Calculated properties

Q: What does PET-OMat-S (machine-learned potential) give for α-diplatinum silicide (+1% [110] uniaxial strain)?
A: The strain energy is 1.038 meV atom⁻¹ and the axial stress under uniaxial loading (tensile positive) is 1.882 GPa.

Task: estimate the Hartree-Fock result for AgHF2 (P63/mmc).
Answer: B_0 28 GPa

Q: What does PBEsol+DMFT give for CaFeOS (P2₁) (constrained to the CaFeOSe lattice)?
A: The largest local d moment surviving at long times in the paramagnet is 3.812 Bohr magnetons and the max. instantaneous d moment is 3.839 Bohr magnetons.

Q: What does DFT-LDA give for FeCo₃Pd₃ (Imm2) (at 4 GPa)?
A: The mean density of states in a window of roughly ±0.2 eV centred on E_F is 0.851 states/eV per atom, the DOS spin polarization near E_F is -65.35 % and the maximum local spin moment is 2.805 Bohr magnetons.

Q: What does LAK give for Ca₃HfTiO₇ (I4mm) (remark: doubtful: it includes the strain energy of another functional's geometry)?
A: The E_form is -3.44 eV/atom.

Task: estimate the PET-MAD-S 1.6 (machine-learned potential) result for CaCd₂P₂ (P3̄m1) (ε_biax = -1% in the (0001) plane).
Answer: cell volume per atom 22.1 Å^3/atom
When unstrained CaCd2P2 (P-3m1) is measured, the volume is 22.28 Å³/atom (diffraction).

Q: What does MS-B86bl give for Cu3TlS6 (Cmmm) (remark: doubtful: it relaxed to a cell whose proportions differ from the given one's by over 8%)?
A: The cell volume per atom is 19.4 Å^3/atom.

Task: estimate the GGA-PBEsol result for Zr₂S₃ (C2/m) (-1.5% [100] uniaxial strain).
Answer: cell volume per atom 19.5 Å^3/atom

Q: What does HSE give for MgTe (P42/mnm) (+1% uniaxial strain along [100])?
A: The calculated smallest direct gap is 3.291 eV, the median of the optical transition energies is 6.043 eV, the strain energy is 0.088 meV atom⁻¹ and the axial stress under uniaxial loading (tensile positive) is 0.102 GPa.
When unstrained MgTe (F-43m) is measured, the band gap is 3.6 eV.

Task: estimate the HSE result for SrCa₃Pt₂Pd (R3̄m) (R3̄m chemical order, 50% hetero-pairs).
Answer: calculated band gap E_g 0.00 eV

Q: What does PET-MAD-S 1.6 (machine-learned potential) give for VWB₄ (Pmmm)?
A: The cell volume per atom is 8.2 Å^3/atom.

Task: estimate the GGA-PBEsol result for Sc₂S₂Te (Immm) (remark: without LO-TO splitting).
Answer: maximum zone-center phonon frequency (no LO-TO splitting) 331 cm-1

Q: What does r²SCAN give for H₄SnNCl₃ (R3) (constrained to the H₄SnNBr₃ lattice)?
A: The harmonic average of the effective mass of holes over crystal directions is 0.696 m0.

Q: What does PET-OMAD-S (machine-learned potential) give for HfV₂C₂ (R3̄m) (-3% [112̄0] uniaxial strain)?
A: The cell volume per atom is 11.1 Å^3/atom.

Task: estimate the HSE result for Mo₄Al₃ (Fmmm).
Answer: mean density of states in a window of roughly ±0.2 eV centred on E_F 0.436 states/eV per atom

Q: What does r²SCAN give for Nb₂Au (C2/m)?
A: The calculated density is 11.88 g cm⁻³, the avg. NN distance r_NN is 2.793 angstrom, the a-axis length is 10.46 angstrom, the cell length b is 3.443 angstrom, the lattice constant c is 6.186 angstrom and the lattice angle β of the conventional cell is 106.1 °.